Task: estimate the HSE06 result for monoclinic CuBS$_2$ in P2$_1$ (uniaxially strained by +1.5% along [001], zero transverse strain).
Answer: calculated smallest valence-to-conduction band gap at the same k-point 2.322 eV, strain energy 1.682 meV/atom and tension-positive uniaxial stress 2.448 GPa
In experiments on unstrained CuBS2 (I-42d), the band gap is 3.61 eV (powder, UV-Vis diffuse reflectance).

Q: What does PBEsol give for hexagonal Zn$_2$SnF$_6$ in P-62m?
A: The average electron effective mass is 0.48 mₑ.

Task: estimate the r2SCAN+rVV10 result for trigonal PtSn$_2$Zr$_2$Se$_{10}$ in P3m1.
Answer: heat of formation -0.89 eV/atom

Task: estimate the SCAN result for L10 MnPt.
Answer: largest atomic spin magnetic moment 3.862 μ_B
In experiments on it, the ordered moment is 4.3 μB (powder, for Mn, 295 K, neutron diffraction).